Calculated properties

[GGA-PBE] ZrMoN2 [P-6m2]: enthalpy of formation = -0.90 eV atom⁻¹
[r2SCAN0] CrF2 [P21/c], biaxially strained by +1.2% in the (100) plane: largest local spin magnetic moment μ_spin = 3.790 μB [lab value: CrF2 (P21/c): ordered moment 3.6 μB (for Cr, give or take 0.2, at 1.9 K, by neutron diffraction, on a powder)]
[GGA-PBEsol] WNaKCl6 [F-43m]: a = 9.586 Å, density = 3.458 g/cm^3, average nearest-neighbour interatomic distance = 2.583 Å
[LAK] Pb2SSe [R-3m] (remark: doubtful: it includes the strain energy of another functional's geometry): enthalpy of formation = -0.73 eV atom⁻¹